Simulation summary

compound	symmetry	system	method	remark	volume [Å³ per atom]	observed
SiNb2N3	P-3m1, No. 164	ε_biax = -2.4% in the (0001) plane	GGA-PBE	-	9.5	-
face-centered cubic Sn	-	-	GGA-PBE	-	28.1	Sn (I41/amd): volume = 27.06 Å³/atom (298 K, diffraction)
Ti3MoN2	Imm2	-1% biaxial strain in the (001) plane	GGA-PBE	-	12.4	-
Cd2Mn3O8	C2/m, No. 12	ε_biax = +3% in the (010) plane	LDA	-	11.1	unstrained Cd2Mn3O8 (C2/m): volume = 11.22 Å³/atom (diffraction)
TaNiAl2	I-4m2, No. 119	-	optB86b-vdW	-	14.6	-
TiSiO4	F-43m, No. 216	-	PBE+rVV10L	-	20.9	-
ordered Na0.5Li0.5Ta0.5Nb0.5O3	R3, No. 146	-	PET-MAD-S 1.6 (machine-learned potential)	-	11.3	-
ordered Si0.5Ge0.25Sn0.25	P3m1, No. 156	at 1 GPa	MACE-MPA-0 (machine-learned potential)	-	24.4	-
Ti2IrCu	P4/mmm	-	GGA-PBE	-	14.7	-
ordered Cd0.5Zn0.5Te	R3m, No. 160	-	GGA-PBEsol	-	30.7	-
ordered ZrGe0.5Si0.5O4	Cmm2, No. 35	-	PET-OMat-S (machine-learned potential)	-	10.9	-
LuScN2	P4/mmm, No. 123	-	GGA-PBE	-	12.4	-
rock-salt PbTe	-	-	LDA	-	32.2	volume = 33.61 Å³/atom (298 K, diffraction)
Ga3Al3Sb2N4	Cm	-	PET-OMat-S (machine-learned potential)	-	15.5	-
Ge3Si8C	Cm, No. 8	ε_[100] = -3%, uniaxial	r²SCAN	-	19.5	-
Pt7PdGeSi7	Pm	-	GGA-PBEsol	-	15.0	-
MgLuIn3Tl3	P-4m2	-	GGA-PBEsol	-	24.7	-
Li2NbSbO6	R3, No. 146	-	GGA-PBE	-	11.7	-
LiMg2Pt	Fm-3m, No. 225	ε_biax = -0.5% in the (001) plane	GGA-PBEsol	-	16.1	-
CaCu5-type LaNi5	-	at 16 GPa	LDA	doubtful	12.2	LaNi5 (P6/mmm) at ambient pressure: volume = 14.46 Å³/atom (diffraction)
K4CrPtF12	R-3m	+1% biaxial strain in the (0001) plane	r²SCAN	-	15.5	-
Li2HfO3	C2/c, No. 15	-	GGA-PBE	-	10.3	-
ordered Pd2Ge0.5Si0.5	Pmmn, No. 59	at 2 GPa	GGA-PBE	-	14.7	-
Tl2PdCl4	P4/mmm, No. 123	-	GGA-PBEsol	-	29.4	volume = 31.39 Å³/atom (diffraction)
SnSbF	P-6m2, No. 187	at 8 GPa	LDA	-	18.1	-
fluorite-type PtSn2	Fm-3m	-2.4% biaxial strain in the (001) plane	LDA	-	21.4	unstrained PtSn2 (Fm-3m): volume = 22.25 Å³/atom (diffraction)
MnFeNi	I4mm, No. 107	-	MEAM (force field)	-	11.8	-
LiBiO3	R-3c, No. 167	at 4 GPa	SevenNet-0 (machine-learned potential)	-	12.2	-
VMoN2	P4/mmm, No. 123	at 3 GPa	GGA-PBE	-	9.6	-
InGaAl4N6	Cm, No. 8	ε_biax = +1.6% in the (100) plane	PET-OMAD-S+D3(BJ) (machine-learned potential)	-	11.4	-
body-centered cubic Au	-	-	PW91	-	18.3	Au (Fm-3m): volume = 16.96 Å³/atom (diffraction)
KAgMnS2	I-4m2	-	PET-OMat-S (machine-learned potential)	not the ground state	23.5	-